First-principles data

PBE+D3(BJ) gives AlN in F-43m (+1.6% biaxial strain in the (110) plane) a one-third of the trace of the high-frequency dielectric tensor of 4.638 and a mean long-wavelength refractive index of 2.154. As measured, unstrained AlN (P63mc) has a refractive index of 2.15 (infrared). As measured, unstrained AlN (zinc blende, F-43m) has an electronic permittivity of 4.2. LDA gives SnPb3Te4 in R3m (remark: doubtful: it includes the strain energy of another functional's geometry) a ΔEf of -0.33 eV per atom. LDA predicts that NiCu3 in Pmmm (lattice parameters set to PtCu3 values) has a Fermi velocity averaged over the Fermi surface of 4.837 10⁵ m/s. GW (G0W0 from PBE) predicts that tetragonal WO3 in P4/nmm has a theoretical direct gap Eg,dir of 1.128 eV. In the lab, WO3 (P21/c) shows a smallest direct gap of 3.5 eV (direct optical gap, photoelectrochemical). LDA gives CuCl2 in P4/mmm a Fermi velocity averaged over the Fermi surface of 4.247 10⁵ m/s. PBEsol predicts that ordered Si0.5Ge0.5 in Cm (+1.2% [010] uniaxial strain) has a me* of 0.27 m_0. r²SCAN predicts that Mg6CrNi3O12 in R32 has a total magnetic moment per atom of 0.04 Bohr magnetons per atom. WC predicts that Co3Mn2S2 in R-3m has a total magnetic moment per atom of 1.04 Bohr magnetons per atom. PBEsol predicts that coesite (SiO2) has a lattice constant a of 7.201 Å, a lattice parameter b of 12.49 Å, a c of 7.182 Å, a density of 2.838 g cm⁻³, an average nearest-neighbor distance ⟨dNN⟩ of 1.628 Å and a cell angle beta (conventional cell) of 119.5 degrees. When it is measured, a = 7.143, c = 12.36 Å (coesite, 296 K, monoclinic setting with gamma = 120 deg, X-ray diffraction, on the paper's own axes) and the density is 2270 kg/m³ (α tridymite). PET-OMat-S (machine-learned potential) gives Bi4GaAlSb6 in Pm a cell volume per atom of 33.1 Å3/atom. PBE predicts that Sc3In2N5 in C2/m has a density of 5.953 g cm⁻³, an average nearest-neighbor distance ⟨dNN⟩ of 2.248 Å, a lattice constant a of 10.28 Å, a lattice parameter b of 4.592 Å, a c of 7.244 Å and a cell angle beta (conventional cell) of 134.8 degrees. revTPSS predicts that β-Nb2N (-2.4% (0001) biaxial strain) (remark: doubtful: the k-mesh, or the interpolation on it, may be too coarse) has a DOS within ~0.2 eV of EF of 0.358 states/eV per atom. r²SCAN gives RuVSi4 in P4/mmm a ΔEf of -0.26 eV per atom. PBE gives γ′-Fe4C (+1% (001) biaxial strain) a cell volume per atom of 10.7 Å3/atom. PBEsol gives a free-standing 2D crystal of GaSBr an E_vac − E_CBM of 4.86 eV. LDA predicts that In2GaSb3 in I-4m2 (remark: without LO-TO splitting) has an ω_max(Γ) of 205 cm^-1. optB88-vdW gives MoNb2N3 in P-62m a DOS within ~0.4 eV of EF of 0.356 states/eV per atom. PBE0@PBE gives InGaN2 in Cm (+1.6% uniaxial strain along [100]) a theoretical direct gap Eg,dir of 1.851 eV. Experiment gives In0.5Ga0.5N (alloy, wurtzite, P63mc) a band gap of 1.75 eV (film, 295 K, optical absorption). PBE gives ZnMnSe2 in R3m (on the lattice of CdMnSe2) a total magnetic moment per atom of 1.25 Bohr magnetons per atom. LDA+U predicts that NaKNiF4 in I4mm (-1.2% (001) biaxial strain) has a total magnetic moment per atom of 0.29 Bohr magnetons per atom. PET-MAD-S 1.6 (machine-learned potential) predicts that ordered In0.75Al0.25P in Amm2 (-2% [010] uniaxial strain) has a cell volume per atom of 24.1 Å3/atom. HSE06 gives a free-standing 2D crystal of MoSSe (remark: doubtful) a workfunction of 5.12 eV. PBEsol gives Te in Pm-3m a DOS within ~0.2 eV of EF of 0.574 states/eV per atom and a Fermi velocity averaged over the Fermi surface of 15.51 10⁵ m/s. PBE gives Pb7S2Se5 in C2/m (remark: doubtful) a me* of 0.15 m_0. r²SCAN gives ordered Nb0.5Ta0.5Si in P4/mmm (lattice parameters set to HfTaSi2 values) a DOS within ~0.2 eV of EF of 0.620 states/eV per atom, a Fermi velocity averaged over the Fermi surface of 5.726 10⁵ m/s, a G_VRH of 66.41 GPa, a Hill-averaged Young's modulus of 170.2 GPa, a stiffness matrix element C11 of 212.4 GPa and a stiffness matrix element C12 of 132.4 GPa. HSE06@PBE predicts that β-Si3N4 in P63/m has a theoretical direct gap Eg,dir of 6.032 eV. When Si3N4 (cubic spinel, Fd-3m) is measured, the band gap is 4.8 eV (powder, soft X-ray absorption and emission spectroscopy). MACE-MPA-0 (machine-learned potential) gives SnSiO4 in P-421m a G_VRH of 127.5 GPa, a Hill-averaged Young's modulus of 318.0 GPa, a stiffness matrix element C11 of 278.2 GPa, a stiffness matrix element C12 of 144.6 GPa, a stiffness matrix element C13 of 148.4 GPa and a stiffness matrix element C33 of 517.3 GPa. PBEsol gives ordered Ga0.75Al0.25P in Amm2 (remark: without LO-TO splitting) an ω_max(Γ) of 438 cm^-1. PBEsol predicts that CdTe in P6422 (remark: doubtful) has a cell volume per atom of 30.4 Å3/atom. As measured, CdTe (F-43m) has a volume of 34.01 Å³/atom (diffraction). PBEsol gives GeSi5 in I-4m2 (at 1 GPa) a volumetric strain of -1.080 %. REBO (force field) gives a free-standing 2D crystal of MoS2 (strained +1.2% along both in-plane axes) (remark: without LO-TO splitting) an ω_max(Γ) of 500 cm^-1. PBEsol predicts that Ir2PtNiSi4 in Pm (+1.2% biaxial strain in the (100) plane) has a DOS within ~0.2 eV of EF of 0.173 states/eV per atom, an energy difference ΔE with respect to the unstrained lattice of 4.588 meV atom⁻¹ and a mean in-plane stress σ∥ (positive = tensile) of 4.449 GPa.